{"compound": "TiLu₂MgO₆", "space_group": "R3̄", "system": "(112̄0) facet, slab thickness = 5.4 Å", "method": "HISS", "calculated minimum direct band gap [eV]": 5.790}
{"compound": "PbO", "space_group": "Pnma", "system": "two-dimensional (2D) nanosheet, 1 ML", "method": "hybrid DFT (HSE06)", "calculated minimum direct band gap [eV]": 3.442, "expt.": "bulk PbO (P4/nmm): smallest direct gap = 2.84 eV (300 K, optical absorption)"}
{"compound": "ZrHfS₃Se", "space_group": "C2/m", "method": "WC", "calculated minimum direct band gap [eV]": 0.763}
{"compound": "K₂CsAsO₄", "space_group": "I4̄2m", "system": "(100) facet, slab thickness = 6.4 Å", "method": "r2SCAN+D3(BJ)", "calculated minimum direct band gap [eV]": 3.630}
{"compound": "HPN₂", "space_group": "P2₁2₁2₁", "system": "(100) facet, slab thickness = 7.0 Å", "method": "HISS", "calculated minimum direct band gap [eV]": 3.602}
{"compound": "SrHOI", "space_group": "Pnma", "system": "(010) facet, slab thickness = 10.5 Å", "method": "vdW-DF-cx", "calculated minimum direct band gap [eV]": 3.755}
{"compound": "ordered MoS₀.₅Te₁.₅", "space_group": "C2/m", "system": "two-dimensional (2D) nanosheet, layer count 4", "method": "r2SCAN+rVV10", "calculated minimum direct band gap [eV]": 1.062}
{"compound": "AgBaSF", "space_group": "P4/nmm", "method": "r2SCAN+SOC", "calculated minimum direct band gap [eV]": 1.875}
{"compound": "CuMgAs", "system": "film, in (112̄0) orientation,, thickness: approx. 8 Å, indexing: ordered cell, substitution: Cd for outermost Mg", "method": "DFT (r2SCAN)", "calculated minimum direct band gap [eV]": 0.466}
{"compound": "tetragonal MoBaO₄", "method": "HISS", "calculated minimum direct band gap [eV]": 6.473, "expt.": "optical gap = 4.3 eV (scheelite, powder, solid-state synthesis at 900 C, crystallite size 154 nm, UV-Vis absorption)"}
{"compound": "TiCs₂Br₅I", "space_group": "I4mm", "system": "(100) facet, slab thickness = 3.8 Å", "method": "DFT (PBEsol)", "calculated minimum direct band gap [eV]": 1.499}
{"compound": "La₃NPBi", "space_group": "P2₁/m", "system": "(010) facet, slab thickness = 4.3 Å", "method": "hybrid DFT (HSE06)", "calculated minimum direct band gap [eV]": 0.849}